r²SCAN run on GeReSi17N30H11 in P1 finished: density ρ = 3.14 g/cm³, cohesive energy = 5.22 eV per atom
r2SCAN+U run on HgMnF4 in I41md finished: formation enthalpy = -2.26 eV per atom
r2SCAN+rVV10 run on Sr4ON2 in Cmc21 finished: net magnetic moment μ = 0.00 μ_B/atom
r²SCAN run on PtGeO3 in R-3m finished: density ρ = 8.69 g/cm³, energy relative to the most stable decomposition products = 380 meV per atom, cohesive energy = 4.53 eV per atom, total density of states (TDOS) at E_F = 0.25 per eV per atom
HSE06 run on NaBaTaReO6 in P4/nmm finished: net magnetic moment μ = 0.00 μ_B/atom
r²SCAN run on AgInCr4Se8 in F-43m finished: density ρ = 5.63 g/cm³, energy relative to the most stable decomposition products = -30 meV per atom, cohesive energy = 3.60 eV per atom
r²SCAN run on Zn3MoO6 in R3 finished: density ρ = 4.99 g/cm³, energy relative to the most stable decomposition products = 177 meV per atom, cohesive energy = 4.38 eV per atom
r2SCAN+rVV10 run on PbPtSe in P213 finished: cell volume per atom = 21.9 Å³/atom
r²SCAN run on CuGaS2 in I4/mcm finished: net magnetic moment μ = 0.00 μ_B/atom
r²SCAN run on Co2B(211) slab in I4/mcm finished: work function φ = 4.95 eV
PBEsol run on SrFeAlTiN2(010) slab in P21/m finished: work function φ = 2.99 eV
r2SCAN+U+rVV10 run on CrNbO5 in P4/nmm finished: density ρ = 4.12 g/cm³, energy relative to the most stable decomposition products = 105 meV per atom, total density of states (TDOS) at E_F = 0.28 per eV per atom
r2SCAN+U run on Ba3LaMo3O12 in P-1 finished: energy gain ΔE of the spin-spiral (SS) state vs. the lowest collinear state = 1.1 meV per magnetic atom, spin-spiral period length 2π/q = 22 Å, spin-spiral turn angle between the closest neighbors that turn, measured from collinear alignment = 89 deg, twist rate of the spin spiral = 166 ° per nm
r²SCAN run on Ca2NiCoN2 in P42/mnm finished: net magnetic moment μ = 0.17 μ_B/atom
HSE06 run on troilite (FeS) finished: calculated energy gap = 2.32 eV [expt.: band gap 0.04 eV (hexagonal troilite)]
r²SCAN run on Co2Ni6Cu2H5 in Cmmm finished: modulus of rigidity = 82 GPa, elastic modulus = 215 GPa